GGA-PBEsol run on CsCl-type TiRu, at a pressure of 4.5 GPa finished: near-Fermi-level density of states (DOS, window half-width ≈ 0.2 eV) = 0.253 states/eV per atom, average vF = 7.509 10⁵ m/s, m.p. = 2688 K; vs experimental value: TiRu (B2, Pm-3m) at ambient pressure: melting point 2130 °C (congruent, approximate)
MACE-MPA-0 (machine-learned potential) run on AgAlAs2P2 (C2) finished: formation energy per atom = -0.03 eV atom⁻¹
PET-OMat-S (machine-learned potential) run on ordered CuS₀.₅Se₀.₅ (P3m1, trigonal), biaxial ε∥ = +1.5%, (0001) plane finished: strain energy = 4.593 meV atom⁻¹, direction-averaged in-plane stress σip (positive for tension) = 2.579 GPa
GGA-PBEsol run on scandium monophosphide (ScP) (P6₃/mmc, hexagonal) finished: formation energy per atom = -1.50 eV atom⁻¹; vs experimental value: ScP (Fm-3m): formation enthalpy -343 kJ/mol (298 K, Knudsen effusion at 1767-2209 K)